{"formula": "AlHf₃N₅", "sg": "P-31m, no. 162", "xc": "r2SCAN", "shear modulus [GPa]": 51, "Young's modulus [GPa]": 136}
{"formula": "Mg₃Pd₄Si", "sg": "P4/mmm, no. 123", "xc": "r2SCAN", "shear modulus [GPa]": 37, "Young's modulus [GPa]": 100}
{"formula": "O₉Sr₄Ta₂", "sg": "P-3c1, no. 165", "xc": "r2SCAN", "formation energy [eV/atom]": -3.23}
{"formula": "La2Si2O7", "sg": "P21/m", "xc": "r2SCAN", "volume [Å³/atom]": 14.8, "measured": "La2Si2O7 (P-1): volume 13.17 Å³/atom (diffraction)"}
{"formula": "Ga₂Os", "sg": "Fddd, no. 70", "xc": "HSE06", "computed least direct gap [eV]": 1.58, "computed band gap with spin-orbit coupling [eV]": 1.22}
{"formula": "Ag₃GaKO₁₂Ta₃ (11-1) surface", "sg": "P2₁/m, no. 11", "xc": "r2SCAN", "surface energy [J/m2]": 1.02}
{"formula": "Li3Sr2SbO6", "sg": "Fddd", "xc": "r2SCAN", "magnetic moment [μB/atom]": 0.00}
{"formula": "BiCu₄KNaO₈", "sg": "Pc, no. 7", "xc": "r2SCAN", "remark": "the magnetic order is undecided", "magnetic moment [μB/atom]": 0.07}
{"formula": "Lu₂O₅Zr", "sg": "Cmcm, no. 63", "xc": "r2SCAN", "remark": "without LO-TO splitting", "highest zone-center phonon [cm-1]": 720}
{"formula": "CuAlSe2", "sg": "Pmc21", "xc": "r2SCAN+rVV10", "computed band gap [eV]": 1.34, "measured": "CuAlSe2 (chalcopyrite, I-42d): band gap 2.71 eV"}
{"formula": "MgZn2O3", "sg": "Cmc21", "xc": "r2SCAN for the defects, against the other code's G0W0 band edges", "p-type doping limit above G0W0's valence-band top [eV]": 0.74, "n-type doping limit below G0W0's conduction-band bottom [eV]": -1.22}
{"formula": "ordered Cs₀.₅Rb₀.₅ScO₂", "sg": "P4/nmm, no. 129", "xc": "r2SCAN+rVV10", "shear modulus [GPa]": 28, "Young's modulus [GPa]": 73}
{"formula": "Ba2PdO3", "sg": "Immm", "xc": "HSE06", "volume [Å³/atom]": 17.4, "measured": "volume 17.39 Å³/atom (diffraction)"}
{"formula": "Ba2CeNbN4", "sg": "P4mm", "xc": "r2SCAN", "volume [Å³/atom]": 19.0}
{"formula": "BeLu₂O₄", "sg": "Pnma, no. 62", "xc": "r2SCAN", "volume [Å³/atom]": 12.3}
{"formula": "Ga₂KMo₆N₉", "sg": "P-6, no. 174", "case": "interstitial He (Heᵢ)", "xc": "r2SCAN", "binding energy of one added He atom [eV]": -0.12, "volume that one added He atom takes up [Å³]": 0.8, "change of the cell's net moment with one He atom added [μB]": 0.00}
{"formula": "HfN₄Ti₄", "sg": "C2/c, no. 15", "case": "Cu in dilute solid solution", "xc": "r2SCAN", "heat of solution of Cu [eV]": 2.67, "heat of solution of Cu at saturation [eV]": 2.76, "change of volume by one atom of Cu [Å³]": 1.8, "excess of the heat at saturation over that from the element [eV]": 0.09}
{"formula": "Al₃HO₅ (100) surface", "sg": "C2, no. 5", "xc": "r2SCAN", "ionization potential [eV]": 6.03}
{"formula": "MgTe₄Y₂", "sg": "Pnma, no. 62", "xc": "r2SCAN+rVV10", "density [g/cm³]": 4.89, "energy above competing phases [meV/atom]": 33, "cohesive energy [eV/atom]": 4.40}
{"formula": "ordered CdSn₀.₅Si₀.₅As₂", "sg": "I-4, no. 82", "xc": "r2SCAN+rVV10", "density [g/cm³]": 5.41, "energy above competing phases [meV/atom]": 2, "cohesive energy [eV/atom]": 3.08}
{"formula": "TaIr7", "sg": "P4/mmm", "xc": "r2SCAN", "density [g/cm³]": 21.83, "energy above competing phases [meV/atom]": 11, "cohesive energy [eV/atom]": 7.59, "states at Fermi level [per eV per atom]": 0.62}
{"formula": "(C3AsN3F8)3(C3AsN3IF7)", "sg": "P1", "case": "(012) surface", "xc": "r2SCAN+rVV10", "surface energy [J/m2]": 0.11}
{"formula": "Hf3N4", "sg": "Pnma", "xc": "r2SCAN", "density [g/cm³]": 12.00, "energy above competing phases [meV/atom]": 83, "cohesive energy [eV/atom]": 7.30, "measured": "Hf3N4 (cubic (c-Hf3N4), I-43d): density 13.06 g/cm³"}
{"formula": "O₁₆Rh₈Sr₃", "sg": "Pmm2, no. 25", "xc": "r2SCAN", "volume [Å³/atom]": 13.8}
{"formula": "BaO₃Ru", "sg": "Pmn2₁, no. 31", "xc": "r2SCAN", "largest atomic moment [μB]": 0.69, "magnetisation [T]": 0.00, "lead of parallel spins over the best other order [meV per magnetic atom]": -29, "measured": "BaO3Ru (3C cubic perovskite, Pm-3m): saturation moment per atom 0.16 μB"}
{"formula": "Ba₂Ni₂PSn", "sg": "Cmc2₁, no. 36", "xc": "r2SCAN", "formation energy [eV/atom]": -0.72}
{"formula": "AlRu₇Ti₆", "sg": "R-3, no. 148", "xc": "r2SCAN", "shear modulus [GPa]": 118, "Young's modulus [GPa]": 303}
{"formula": "Ta3VP4", "sg": "P63/mmc", "case": "no spin", "xc": "r2SCAN", "volume [Å³/atom]": 15.2}
{"formula": "AsBBaO₅", "sg": "P3₂21, no. 154", "xc": "DD-RSH-CAM with spin-orbit coupling", "computed excess of the least direct gap over the band gap by DD-RSH-CAM [eV]": 0.00}
{"formula": "Si₅Ti₁₁", "sg": "I422, no. 97", "xc": "r2SCAN", "volume [Å³/atom]": 15.6}
{"formula": "α-PbO2-type O₂Sn", "sg": "Pbcn, no. 60", "xc": "a learned potential, on slabs that it relaxed and DFT didn't", "mean surface energy of the equilibrium shape, from slabs that a learned potential relaxed and DFT didn't [J/m²]": 1.78, "share of the equilibrium shape on its main form of face, from slabs that a learned potential relaxed and DFT didn't [%]": 42, "flatness of the equilibrium shape, from slabs that a learned potential relaxed and DFT didn't": 1.07, "elongation of the equilibrium shape, from slabs that a learned potential relaxed and DFT didn't": 1.05, "sphericity of the equilibrium shape, from slabs that a learned potential relaxed and DFT didn't": 0.95}
{"formula": "GaNi₁₆Si₃₁", "sg": "I-43m, no. 217", "xc": "r2SCAN", "computed band gap [eV]": 0.00}